First-principles data

crystal & symmetry & theory & result & lab value \\
\hline
CdSiP2 & I-42d & vdW-DF3-opt2 & P-wave velocity 5.76 km/s; shear wave velocity 3.14 km/s; T$_D$ 373 K & Debye temperature = 282 K (chalcopyrite) \\
cubic strontium titanium oxide & - & optB88-vdW & volume per atom 12.1 A^3/atom & volume = 11.91 Å³/atom (diffraction) \\